{"formula": "InAl3P2As2", "sg": "R3m", "case": "at 4 GPa", "xc": "HSE", "volume per atom [Å^3/atom]": 22}
{"formula": "Zn2ScGa3O8", "sg": "R-3m", "xc": "r²SCAN", "volume per atom [Å^3/atom]": 11}
{"formula": "SnPbGe₃Si₃", "sg": "Pm", "xc": "MACE-MPA-0 (machine-learned potential)", "volume per atom [Å^3/atom]": 25}
{"formula": "LuSc₃C₂Cl₄", "sg": "Pm", "xc": "rVV10", "remark": "doubtful: it relaxed to a cell whose proportions differ from the given one's by over 8%", "volume per atom [Å^3/atom]": 19}
{"formula": "ZnTeO₄", "sg": "P2/c", "xc": "HSE", "volume per atom [Å^3/atom]": 11}
{"formula": "TlCdRhCl6", "sg": "P312", "case": "+0.5% biaxial strain in the (10-10) plane", "xc": "r²SCAN", "volume per atom [Å^3/atom]": 29}
{"formula": "AlInGa2N2As2", "sg": "Pm", "xc": "HSE", "volume per atom [Å^3/atom]": 17}
{"formula": "full-Heusler FeCo₂Ga", "case": "(001) in-plane biaxial strain of +0.8%", "xc": "r²SCAN", "volume per atom [Å^3/atom]": 11, "experimental value": "unstrained FeCo2Ga (Fm-3m): volume = 11.80 Å³/atom (diffraction)"}
{"formula": "Rh₃Zn₂Sb", "sg": "P-3m1", "xc": "HSE12s+SOC", "volume per atom [Å^3/atom]": 14}
{"formula": "D022 VAl₃", "sg": "I4/mmm", "case": "(110) in-plane biaxial strain of +0.5%", "xc": "HSE", "volume per atom [Å^3/atom]": 15}
{"formula": "CsRb₂MgBr₅", "sg": "Immm", "case": "(100) in-plane biaxial strain of -1.5%", "xc": "r²SCAN", "volume per atom [Å^3/atom]": 37}
{"formula": "AuInTeSe", "sg": "P1", "xc": "r²SCAN", "volume per atom [Å^3/atom]": 30}
{"formula": "CaAl₂Ga₂O₇", "sg": "P-1", "xc": "SevenNet-0 (machine-learned potential)", "volume per atom [Å^3/atom]": 13}
{"formula": "In₃GaSbPAs₂", "sg": "Cm", "xc": "PET-MAD-S 1.6 (machine-learned potential)", "volume per atom [Å^3/atom]": 28}
{"formula": "AlGa3N2As2", "sg": "P3m1", "xc": "MACE-MPA-0 (machine-learned potential)", "volume per atom [Å^3/atom]": 17}
{"formula": "VPtGe", "sg": "P2₁/m", "case": "(100) in-plane biaxial strain of +4.5%", "xc": "r²SCAN", "volume per atom [Å^3/atom]": 15}
{"formula": "HfPdAgCd", "sg": "F-43m", "xc": "GGA-PBEsol", "volume per atom [Å^3/atom]": 18}
{"formula": "CsKNa₂Te₂", "sg": "P4mm", "xc": "r²SCAN", "volume per atom [Å^3/atom]": 38}
{"formula": "Hf₄ZrTiN₄", "sg": "P2/m", "xc": "GGA-PBEsol", "volume per atom [Å^3/atom]": 13}
{"formula": "ScPd₂AgGa₂", "sg": "P-3m1", "xc": "PET-OMat-S (machine-learned potential)", "volume per atom [Å^3/atom]": 17}
{"formula": "SrGaAs", "sg": "P3m1", "xc": "r²SCAN", "volume per atom [Å^3/atom]": 26}
{"formula": "CdZnSeTe", "sg": "Pmm2", "xc": "r2SCAN+D3(BJ)-ATM", "volume per atom [Å^3/atom]": 28}
{"formula": "LaGaAl₃", "sg": "Fmm2", "xc": "r²SCAN", "volume per atom [Å^3/atom]": 21}
{"formula": "Sr₃GeO", "sg": "Imma", "xc": "HSE", "volume per atom [Å^3/atom]": 26, "experimental value": "Sr3GeO (Pnma): volume = 25.73 Å³/atom (diffraction)"}